Compound; Space group; System; Theory; Remark; Result; experiment
Au1 Ca4 Mn1 O6; Cmcm; -; PBE+U; -; magnetic moment 0.33 μB per atom; -
Co1 Mn1 Ni6; R-3m; at 8 GPa; GGA-PBEsol; -; calculated Eg 0.00 eV; -
ordered Sn0.75Si0.25O2; Immm; +2.25% biaxial strain in the (001) plane; rSCAN; -; harmonic average of the effective mass of holes over crystal directions 1.503 m0; -
ordered PbZr0.5Ti0.5O3; I4mm; -1% biaxial strain in the (001) plane; SCAN; -; harmonic average of the effective mass of holes over crystal directions 0.507 m0; -
hcp Cu; P63/mmc; started as P-3m1; EAM (force field); -; cell volume per atom 12.0 Å3/atom; Cu (Fm-3m): volume = 11.81 Å³/atom (diffraction)
Al1 In1 O3; P6_3/mmc; -; HSE06@PBE; -; calculated Eg (direct) 4.355 eV; -
lithium aluminium hydride; P-43m; +1.5% biaxial strain in the (110) plane; GGA-PBE; -; "energy relative to the unstrained structure 0.643 meV/atom; average in-plane normal stress (+ tensile, − compressive) 0.611 GPa"; -
carbon; R-3m; -1.6% biaxial strain in the (0001) plane; rev-vdW-DF2; -; "energy relative to the unstrained structure 18.37 meV/atom; average in-plane normal stress (+ tensile, − compressive) -21.00 GPa"; -
cobalt aluminide; Cm; -1% biaxial strain in the (010) plane; GGA-PBEsol; -; magnetic moment 0.11 μB per atom; -
Al6 Ta1 Ti1; Cmmm; -1% biaxial strain in the (001) plane; PET-MAD-S 1.6 (machine-learned potential); -; cell volume per atom 15.3 Å3/atom; -
ordered CsCl0.25Br0.75; Cmmm; -1.5% biaxial strain in the (001) plane; HSE06@PBE; -; calculated Eg (direct) 5.557 eV; -
tantalum disulfide; -; 2D form, +3% biaxial strain in its plane; GGA-PBEsol; without LO-TO splitting; highest phonon wavenumber at q = 0 (without LO–TO splitting) 358 cm^-1; -
Hf2ZrTi3N6; Cm; +2% biaxial strain in the (001) plane; GGA-PBEsol; -; "density of states within about 0.4 eV of the Fermi energy 0.371 states/eV per atom; energy relative to the unstrained structure 12.99 meV/atom; average in-plane normal stress (+ tensile, − compressive) 9.808 GPa"; -
Co1 Ge1 Pd1 Si1; P4mm; -; LAK; -; cell volume per atom 13.8 Å3/atom; -
GaB2N2P; P3m1; -; PET-OMAD-S (machine-learned potential); -; cell volume per atom 9.7 Å3/atom; -
Se; P3121; +2% uniaxial strain along [0001], other dimensions held; PBE+D3; -; "energy relative to the unstrained structure 2.648 meV/atom; uniaxial normal stress (compression negative) 1.719 GPa"; -
Pb2TiSiO6; P4/mmm; at 5 GPa; GGA-PBE; -; cell volume per atom 11.2 Å3/atom; -
ordered MoSe0.25Te1.75; P3m1; -; GLLB-SC; -; harmonic average of the effective mass of holes over crystal directions 1.646 m0; -
PbCdTe2; R-3m; -; GGA-PBE; -; density of states within about 0.4 eV of the Fermi energy 0.147 states/eV per atom; -
Ir3 Ru4; P3m1; at 3 GPa; WC; -; calculated Eg 0.00 eV; -
sodium lanthanum titanate; Fm-3m; -; GGA-PBE; -; cell volume per atom 11.9 Å3/atom; -
Al2 N1 P1; P-6m2; -; rev-vdW-DF2; -; ΔHf 0.06 eV atom⁻¹; -
Ge1 Si1 Sn1; Pmm2; -1.5% uniaxial strain along [001]; GFN1-xTB (tight binding); -; cell volume per atom 25.9 Å3/atom; -
Sb; Im-3m; -; SCAN; -; cell volume per atom 26.2 Å3/atom; Sb (R-3m): volume = 29.99 Å³/atom (78 K, diffraction)